{"compound": "LiSrB₃S₆", "space_group": "Cc, monoclinic", "method": "r2SCAN with independent particles and HSE06's gap, where absorption reaches 1 per μm", "remark": "by direct transitions alone, 0.11 eV above the indirect gap", "photon energy at which the absorption coefficient reaches 1 μm⁻¹ [eV]": 4.03}
{"compound": "zircon thorium germanate", "method": "an independent-particle absorption spectrum (r2SCAN, shifted to HSE06's gap)", "remark": "by direct transitions alone, 0.28 eV above the indirect gap", "photon energy at which the absorption coefficient reaches 1 μm⁻¹ [eV]": 6.10}
{"compound": "CsLuCdSe₃", "space_group": "Cmcm, orthorhombic", "method": "r2SCAN with independent particles and HSE06's gap, where absorption reaches 1 per μm", "photon energy at which the absorption coefficient reaches 1 μm⁻¹ [eV]": 3.16}
{"compound": "Re₂Se₃S", "space_group": "P1̄, triclinic", "system": "gap: HSE06, wavelength: 589, thickness: 500", "method": "r2SCAN+rVV10 with independent particles and HSE06's gap, where absorption reaches 1 per μm", "remark": "by direct transitions alone, 0.06 eV above the indirect gap", "photon energy at which the absorption coefficient reaches 1 μm⁻¹ [eV]": 1.83}
{"compound": "lithium arsenide (Li₃As)", "space_group": "P6₃/mmc, hexagonal", "method": "r2SCAN with independent particles and r2SCAN's gap, where absorption reaches 1 per μm", "remark": "by direct transitions alone, 1.43 eV above the indirect gap", "photon energy at which the absorption coefficient reaches 1 μm⁻¹ [eV]": 2.48}
{"compound": "AsPS₃", "space_group": "R3m, rhombohedral", "method": "r2SCAN+rVV10 with independent particles and HSE06's gap, where absorption reaches 1 per μm", "remark": "by direct transitions alone, 0.09 eV above the indirect gap", "photon energy at which the absorption coefficient reaches 1 μm⁻¹ [eV]": 1.22}
{"compound": "Cs₂SCl₅", "space_group": "P4/mmm, tetragonal", "system": "gap: G0W0, wavelength: 589, thickness: 500", "method": "r2SCAN+rVV10 with independent particles and G0W0's gap, where absorption reaches 1 per μm", "remark": "0.31 eV above the gap", "photon energy at which the absorption coefficient reaches 1 μm⁻¹ [eV]": 2.77}
{"compound": "Na₂CuGaP₂", "space_group": "Pmmn, orthorhombic", "method": "r2SCAN+rVV10 with independent particles and HSE06's gap, where absorption reaches 1 per μm", "remark": "by direct transitions alone, 0.11 eV above the indirect gap", "photon energy at which the absorption coefficient reaches 1 μm⁻¹ [eV]": 0.94}
{"compound": "LiTaMoO₆", "space_group": "P2₁/c, monoclinic", "system": "gap: G0W0, wavelength: 285, thickness: 500", "method": "r2SCAN with independent particles and G0W0's gap, where absorption reaches 1 per μm", "photon energy at which the absorption coefficient reaches 1 μm⁻¹ [eV]": 3.73}
{"compound": "Ag₂CeBr₆", "space_group": "P3̄1m, trigonal", "method": "r2SCAN+rVV10 with independent particles and r2SCAN+rVV10's gap, where absorption reaches 1 per μm", "photon energy at which the absorption coefficient reaches 1 μm⁻¹ [eV]": 0.77}
{"compound": "orthorhombic GeS", "space_group": "Pnma", "method": "an independent-particle absorption spectrum (r2SCAN+D4, shifted to HSE06's gap)", "photon energy at which the absorption coefficient reaches 1 μm⁻¹ [eV]": 2.42, "high-frequency dielectric constant ε∞ in the independent-particle approximation": 10.00, "IPA birefringence Δn(0) in the static limit": 0.056, "zero-frequency IPA refractive index n(0)": 3.16, "calculated absorption onset relative to the band gap [eV]": 0.71, "expt.": "electronic permittivity 14.8 (along c), refractive index 3.48 (at 589 nm)"}
{"compound": "Ga3AlSe4", "space_group": "P3m1", "method": "r2SCAN with independent particles and rev-vdW-DF2's gap, where absorption reaches 1 per μm", "photon energy at which the absorption coefficient reaches 1 μm⁻¹ [eV]": 1.64}